Calculations on Ti2Au (I4/mmm, No. 139) with r²SCAN yield a K0 of 147 GPa.

With r2SCAN+rVV10, we obtain for Ca3Bi2O (Pbam, No. 55) a modulus of elasticity in shear of 18 GPa and a modulus of elasticity in tension of 48 GPa.

Calculations on LiPr3Rh3 (Cmcm, No. 63) with r²SCAN yield a K0 of 79 GPa.

With r²SCAN, we obtain for fcc Y (non-spin-polarized) a V/N of 33.2 Å3/atom. Experimentally, Y (P63/mmc) has a volume of 33.79 Å³/atom (diffraction).